## PbSiGe2 (space group P1), P1 order with 58% unlike pairs
PET-OMat-S (machine-learned potential) results
cell volume per atom: 27.1 Å^3/atom

## SnGe3S4 (space group C2/m)
r²SCAN results
cell volume per atom: 21.2 Å^3/atom

## Bi2Te2Se (space group R-3m)
PBE+D3(BJ) results
cell volume per atom: 31.7 Å^3/atom

## YInGaAs3 (space group C2/m)
PET-OMat-S (machine-learned potential) results
cell volume per atom: 23.1 Å^3/atom

## Au2BiScO4 (space group P-3m1), +1.5% biaxial strain in the (0001) plane
PBEsol results
cell volume per atom: 15.9 Å^3/atom

## CaF2 (space group Fm-3m), +1% biaxial strain in the (111) plane
AM05 results
cell volume per atom: 13.7 Å^3/atom
expt.: unstrained CaF2 (Fm-3m): volume = 13.58 Å³/atom (diffraction)

## HfSn2SiO8 (space group Cmmm), +3% biaxial strain in the (001) plane
MACE-MPA-0 (machine-learned potential) results
cell volume per atom: 11.9 Å^3/atom

## TiO2 (space group Fd-3m), +2.4% biaxial strain in the (001) plane
Buckingham (force field) results
cell volume per atom: 25.6 Å^3/atom
expt.: unstrained TiO2 (P42/mnm): volume = 10.41 Å³/atom (diffraction)

## Na3VAs2Cl2 (space group Fmm2), at 1 GPa
vdW-DF-cx results
cell volume per atom: 23.4 Å^3/atom

## Ga2S2Te (space group I41md)
PBEsol results
cell volume per atom: 25.1 Å^3/atom

## Mg2SnGeN4 (space group Pc), -1% uniaxial strain along [001]
PET-MAD-S 1.6 (machine-learned potential) results
cell volume per atom: 12.8 Å^3/atom

## CuAl2CGe (space group P3m1)
PBE results
cell volume per atom: 15.0 Å^3/atom

## ScBiNi2O6 (space group C2)
PBE+U results
cell volume per atom: 11.4 Å^3/atom

## Pb3CdTe4 (space group P4/mmm)
PET-OMat-S (machine-learned potential) results
cell volume per atom: 33.9 Å^3/atom

## In3Ga2Sb2As3 (space group R3m)
SevenNet-0 (machine-learned potential) results
cell volume per atom: 29.8 Å^3/atom

## Zn3GaAlO6 (space group R3m)
PBEsol results
cell volume per atom: 10.9 Å^3/atom